Sb4S3 (R-3m), +2% isotropic strain within the (0001) plane; DFT (LDA); V/N: 25.3 Å³ per atom
KBaP (potassium barium phosphide) (F-43m); DFT (LDA); V/N: 34.2 Å³ per atom
CaLaGdCu6 (P-6m2); DFT-PBEsol; V/N: 18.8 Å³ per atom
CrB3 (chromium boride) (R-3m); DFT (r2SCAN); V/N: 7.9 Å³ per atom
Sn3TiS6Se2 (C2), -1.6% isotropic strain within the (100) plane; PET-OMat-S (machine-learned potential); V/N: 23.9 Å³ per atom
BiCuPdSeS (Cmc21); DFT-PBEsol; V/N: 20.4 Å³ per atom
SnZn2GeO6 (R3); SevenNet-l3i5 (machine-learned potential); V/N: 10.9 Å³ per atom
α-iron sesquioxide (R-3c), at 2.5 GPa; rigid-ion Morse (force field); V/N: 9.4 Å³ per atom [observed: Fe2O3 (R-3c) at ambient pressure: volume 10.04 Å³/atom (diffraction)]
In6GaAlN6Sb2 (Cm); DFT-PBEsol; V/N: 17.7 Å³ per atom
Ba-Ga-Cd compound Ba5Ga5Cd (P-6m2); PET-OMAD-S (machine-learned potential); V/N: 30.1 Å³ per atom
IrCuO4 (I41md); DFT (r2SCAN); V/N: 10.1 Å³ per atom
Al2In3As2Sb3 (Cm), -1% isotropic strain within the (001) plane; hybrid DFT (HSE06); V/N: 29.5 Å³ per atom